First-principles data

LiNbIrTl intermetallic [F-43m] / vdW-DF-C09 / incompressibility 166 GPa
Mn3Sn [P63/mmc] / HSE12s / computed band gap 0.00 eV
LiSc4Co2 intermetallic [R-3m] / HSE06 hybrid DFT (remark: doubtful: it relaxed to a cell whose proportions differ from the given one's by over 8%; without LO-TO splitting) / highest-frequency Γ mode without LO–TO splitting 445 1/cm
Mg3Cd3S4Se2 [P3m1] / GLLB-SC / harmonic mean of the directional hole effective masses 0.557 m_e
HfMoN2 (hafnium molybdenum nitride) [P-6m2], at 8 GPa / r2SCAN meta-GGA / V/N 10.8 Å3/atom
PrMo2Si2C [P4/mmm], -2.25% biaxial strain in the (001) plane / DFT (PBEsol) / V/N 15.3 Å3/atom [expt.: unstrained PrMo2Si2C (P4/mmm): volume 16.01 Å³/atom (295 K, diffraction)]
Sc5In4Ge (scandium indium germanide) [P4/mmm], (110) biaxial strain, ε = +1.5% / r2SCAN meta-GGA / V/N 22.0 Å3/atom
YTi2Ir2 intermetallic [I4/mmm] / r2SCAN meta-GGA / V/N 19.2 Å3/atom
CrPd9Au2 intermetallic [I4/mmm], I4/mmm ordering, 67% unlike pairs / MACE-MPA-0 (machine-learned potential) / V/N 15.8 Å3/atom
post-perovskite MgGeO3, (100) biaxial strain, ε = -1% / rigid-ion Morse (force field) / ΔE vs. the undeformed cell 2.511 meV atom⁻¹ / ⟨σ_∥⟩ (tension positive) -4.361 GPa
Ca2Ni3CuSiGe [P3m1] / MACE-MPA-0 (machine-learned potential) / elastic stiffness c44 22.22 GPa / Hill-averaged Poisson ratio 0.277 / longitudinal sound speed in the polycrystalline material 5.076 km s⁻¹ / polycrystalline transverse sound velocity 2.819 km s⁻¹ / θ_D from the mean sound velocity 358.0 K
La2Zr2O7 pyrochlore, (001) biaxial strain, ε = +2% / SCAN / harmonic mean of the directional hole effective masses 0.821 m_e
BeZnSeTe [Pmm2], -3% biaxial strain in the (010) plane / GW (G0W0@HSE06) / computed minimum vertical band gap 2.342 eV
TiPo [P63/mmc] / N12 / mean carrier speed at the Fermi energy 1.369 10⁵ m/s
LaScAl2O6 (lanthanum scandium aluminum oxide) [P4/mmm], under +1.5% shear between [100] and [001] / DFT-LDA / electron effective mass m* 0.64 m_e
Zr2AlO5 (zirconium aluminum oxide) [Cmcm] / MACE-MPA-0 (machine-learned potential) / incompressibility 145 GPa
BaSr3O3 (barium strontium oxide) [Imm2], (001)-plane biaxial strain: +1%, cell clamped out of plane / HSE06 hybrid DFT / computed band gap 0.60 eV
K2HfTaO6 (potassium hafnium tantalum oxide) [P4/mmm], P4/mmm ordering, 33% unlike pairs / r2SCAN meta-GGA / DOS within ~0.4 eV of E_F 0.498 states/eV per atom / energy relative to the ordered Fm-3m structure 20.95 meV atom⁻¹
eta-AuSn4 [Ccce], +2% uniaxial deformation along [010] / r2SCAN meta-GGA (remark: doubtful) / ΔE vs. the undeformed cell 1.838 meV atom⁻¹
Hg2Ge2PAs3 [C2], +1% biaxial strain in the (001) plane / PET-OMat-S (machine-learned potential) / V/N 26.1 Å3/atom
Pt7Ge (platinum germanide) [Fm-3m], +1% uniaxial deformation along [110] / DFT (PBEsol) / DOS within ~0.2 eV of E_F 1.075 states/eV per atom / ΔE vs. the undeformed cell 0.542 meV atom⁻¹ / uniaxial stress σ (positive in tension) 1.367 GPa
La2PdNiSb2 (lanthanum palladium nickel antimonide) [P-6m2] / r2SCAN meta-GGA / heat of formation -1.11 eV atom⁻¹
BaGe2As2 [P42mc], under +1.5% shear between [001] and [100] / DFT (PBEsol) / ΔE vs. the undeformed cell 0.569 meV atom⁻¹ / shear stress 0.465 GPa
W2SnS6 (tungsten tin sulfide) [P3m1], (0001) biaxial strain, ε = -2% / r²SCAN+D3(BJ) / strain perpendicular to the (0001) plane 0.835 %